Simulation summary

CHGNet 0.3.0 (machine-learned potential) gives SiC2N4 in Pn-3m, #224 (ε_biax = +3% in the (001) plane) a volume of 21.2 Å³ per atom.
OFR2 gives TiP-type HfAs a volume of 19.4 Å³ per atom.
r2SCAN predicts that Si3Bi4 in P-43m, #215 has a volume of 31.3 Å³ per atom.
MACE-MPA-0 (machine-learned potential) predicts that Pb3SnBeTe5 in R3m has a volume of 32.6 Å³ per atom.
HSE06 gives RhScLiSb in F-43m, #216 a volume of 16.2 Å³ per atom.
LDA gives Sr4Sn3Si in Pmm2 (-3% uniaxial strain along [001]) a volume of 30.5 Å³ per atom.
HSE06 gives Al4P3Bi in I-42m a volume of 22.8 Å³ per atom.
PBEsol gives LaGdO3 (lanthanum gadolinium oxide) in P2/c, #13 a volume of 14.9 Å³ per atom.
LDA gives Os2Sc in Fd-3m, #227 a volume of 16.1 Å³ per atom.
r2SCAN gives GaCr in P21, #4 a volume of 14.7 Å³ per atom. As measured, GaCr (R-3m) has a volume of 13.78 Å³/atom (diffraction).
HSE06 predicts that BiAuCs2 in Cmcm, #63 has a volume of 45.4 Å³ per atom.
HISS+SOC predicts that LaIrAg in Imma has a volume of 20.4 Å³ per atom.
revTPSS gives PtAlCu10 in P-62m, #189 a volume of 11.9 Å³ per atom.
PBEsol gives SnCoMn in I4mm, #107 a volume of 14.4 Å³ per atom.
HSE12+SOC predicts that ZnPtVLi in F-43m, #216 has a volume of 13.2 Å³ per atom.
r2SCAN+rVV10 predicts that PdGeS3 in C2/m, #12 has a volume of 21.3 Å³ per atom.
r2SCAN gives AlHg2AgS4 in I-42m, #121 a volume of 23.6 Å³ per atom.
PET-MAD-S 1.6+D3(BJ) (machine-learned potential) predicts that LaY5Sc2O12 in P1 has a volume of 14.3 Å³ per atom.
SevenNet-0 (machine-learned potential) predicts that Sn3Pd8 in C2/m, #12 (remark: doubtful: it relaxed to a cell whose proportions differ from the given one's by over 8%) has a volume of 16.8 Å³ per atom.
PBEsol gives TiCu2Al in P63/mmc (-1.5% biaxial strain in the (0001) plane) a volume of 13.4 Å³ per atom. In the lab, unstrained TiCu2Al (Fm-3m) shows a volume of 13.66 Å³/atom (diffraction).
vdW-DF-cx gives PdSBr in C2/m, #12 a volume of 21.8 Å³ per atom.
HSE06 predicts that SnCa2Ba in Cmcm, #63 (ε_biax = +1.6% in the (001) plane) has a volume of 41.3 Å³ per atom.
r2SCAN gives ZnCd2S2Se in P3m1, #156 (at a pressure of 4.5 GPa) a volume of 23.0 Å³ per atom.
r2SCAN+SOC gives Sn2GeC5 in Imm2, #44 a volume of 13.8 Å³ per atom.
PBEsol predicts that chalcopyrite cadmium silicon arsenide (+2% axial strain in the [001] direction) has a volume of 23.8 Å³ per atom.
PBEsol gives Ir2Ru3Sc6 in Immm, #71 a volume of 17.3 Å³ per atom.
PBEsol predicts that ordered Ba1.5Ca0.5HfSe4 in P-3m1, #164 has a volume of 32.3 Å³ per atom.
LDA predicts that In5RhHf in P4/mmm, #123 (at a pressure of 1 GPa) has a volume of 20.2 Å³ per atom.
r2SCAN predicts that RbCoGaF6 in P312 has a volume of 16.2 Å³ per atom.
SevenNet-0 (machine-learned potential) predicts that Al4GaB3P8 in Cm, #8 has a volume of 17.2 Å³ per atom.
PBEsol predicts that AlPd3 in Fm-3m, #225 has a volume of 14.4 Å³ per atom.
PBEsol gives B1 zinc oxide a volume of 9.7 Å³ per atom. In the lab, ZnO (P63mc) shows a volume of 11.90 Å³/atom (298 K, diffraction).